F2 Hf1 N2 Sn1 (P-4m2) was studied in SevenNet-l3i5 (machine-learned potential) (remark: doubtful: the cell is unstable against strain in DFT), where its elastic constant C11 equals 323.5 GPa, its elastic constant C12 equals 158.8 GPa, its elastic constant C13 equals 89.34 GPa, its elastic constant C33 equals 214.4 GPa and its elastic constant C44 equals -120.2 GPa.
Experiment gives Au (Fm-3m) a longitudinal speed of sound of 3.24 km/s (polycrystal, 295 K), a transverse speed of sound of 1200 m/s (293 K, hard drawn) and a Debye temperature of 165 K (low-temperature value). fcc Au was studied in CHGNet 0.3.0 (machine-learned potential), where its longitudinal speed of sound in a polycrystal equals 2.555 km/s, its transverse speed of sound in a polycrystal equals 0.655 km/s and its elastic Debye temperature equals 84.65 K.
B1 Ga1 P2 (P3m1) was studied in HSEsol, where its calculated band gap equals 0.69 eV.
Within r2SCAN+rVV10, GeSi3C4 (Pmm2) is found to have a longest distance from C to its first shell of neighbours of 1.690 Å.
A 2D sheet of F2 Ge1 I2 Sn1 was studied in PET-MAD-S 1.6 (machine-learned potential), where its mean in-plane Young's modulus of the sheet equals 53.32 N/m.
Cu1 Pd3 (Pmmm) was studied in PBE, where its volume equals 14.6 Å³/atom.
Al1 As4 Ga1 In2 (Pmm2) (-2.4% equibiaxial strain in (100), other strain components zero) was studied in PBEsol, where its mean distance to the nearest neighbour equals 2.470 Å, its shortest distance from In to its first shell of neighbours equals 2.565 Å and its longest distance from In to its first shell of neighbours equals 2.575 Å.
Experiment gives NiBr2 (R-3m) a density of 5.1 g/cm³. Within rev-vdW-DF2, NiBr2 (P-3m1) (started as C2/m) is found to have a density of 5.233 g/cm³, a mean distance to the nearest neighbour of 2.533 Å, a lattice constant a of 3.648 Å, a lattice constant c of 6.015 Å and a shortest distance from Ni to another atom of 2.533 Å.
Mo2 Nb1 S8 W1 (Cm) (pressurized to 6 GPa) was studied in PBE+D3(BJ), where its lattice constant a equals 23.40 Å, its lattice constant b equals 3.140 Å, its lattice constant c equals 5.443 Å, its density equals 6.192 g/cm³, its mean distance to the nearest neighbour equals 2.390 Å and its shortest distance from Mo to its first shell of neighbours equals 2.386 Å.
As measured, Pt1 S2 (P-3m1) has a density of 7.66 g/cm³ (298 K). Pt1 S2 (P6_3/mmc) was studied in PBE+D3(BJ), where its density equals 8.172 g/cm³, its mean distance to the nearest neighbour equals 2.440 Å, its lattice constant a equals 3.424 Å, its lattice constant c equals 10.38 Å and its shortest distance from Pt to another atom equals 2.440 Å.
Within LDA, a 2D sheet of Br2 Co1 O2 Ti1 (in-plane uniaxial ε = -1%, ⊥ shortest lattice translation) is found to have a magnetic moment of 0.50 μB/atom.
Within r2SCAN, La2 S1 Se2 (P-6m2) (+2.4% isotropic strain within the (10-10) plane) is found to have a volume of 35.7 Å³/atom.